Q: What does PW91 give for GaMn₃ (Pm-3n, No. 223) (remark: not the ground state; doubtful)?
A: The density of states within about 0.2 eV of the Fermi level is 1.368 states/eV per atom, the spin polarisation near the Fermi level is 29.56 % and the largest spin moment on one atom is 0.332 μB.
In experiments on GaMn3 (I4/mmm), the ordered moment is 2 μB (powder, for Mn, neutron diffraction).

Q: What does CHGNet 0.3.0 (machine-learned potential) give for ordered Sn₀.₅Ge₀.₅O₂ (Cmmm, No. 65) (+2% biaxial strain parallel to (001))?
A: The volume is 11.4 Å³ per atom.

Task: estimate the r²SCAN result for a 2D slab of molybdenum diselenide (MoSe₂).
Answer: ionization potential 5.57 eV

Task: estimate the GGA-PBE result for ScAlO3 (R3c).
Answer: hole mass (harmonic mean over directions) 1.095 m_e, shear modulus (Hill average) 98.36 GPa, Young's modulus (Hill average) 249.2 GPa, elastic constant C11 363.3 GPa and elastic constant C12 163.9 GPa
In experiments on ScAlO3 (perovskite, Pnma), the shear modulus is 140 GPa (isotropic aggregate value).

Q: What does HSE give for a 2D slab of HfPtS₂Se₂?
A: The calculated smallest direct gap is 1.669 eV.

Task: estimate the PET-OMat-S (machine-learned potential) result for ordered InP₀.₅As₀.₅ (P3m1, No. 156).
Answer: elastic constant C44 23.64 GPa, Poisson's ratio (Hill average) 0.274, Vickers hardness (empirical estimate) 4.164 GPa, longitudinal speed of sound in a polycrystal 4.221 km/s, transverse speed of sound in a polycrystal 2.356 km/s and elastic Debye temperature 257.1 K

Task: estimate the GGA-PBEsol result for lanthanum copper oxysulfide (LaCuOS) (P4/nmm, No. 129) (+3% axial strain along [110] at fixed cross-section).
Answer: energy relative to the unstrained cell 6.876 meV/atom and uniaxial stress, positive in tension 4.556 GPa

Task: estimate the DFT-LDA result for fluorite-type nickel disilicide (+2.25% [001]/[110] shear strain) (remark: without LO-TO splitting).
Answer: highest zone-center phonon frequency 344 cm⁻¹

Task: estimate the MACE-MPA-0 (machine-learned potential) result for ordered Si₀.₅Sn₀.₅ (P3m1, No. 156) (-2% biaxial strain parallel to (11-20)).
Answer: energy relative to the unstrained cell 6.501 meV/atom and mean in-plane stress, positive in tension -1.917 GPa

Task: estimate the PET-OMAD-S (machine-learned potential) result for C₂N₂VZr₃ (R3m, No. 160).
Answer: formation energy -1.27 eV per atom

Q: What does GGA-PBE give for RuAg (P4/mmm) (remark: without LO-TO splitting)?
A: The highest zone-center phonon frequency is 197 cm⁻¹.

Task: estimate the WC result for C₂SiTa (R3m, No. 160).
Answer: density of states within about 0.2 eV of the Fermi level 0.387 states/eV per atom and mean Fermi velocity 3.700 10⁵ m/s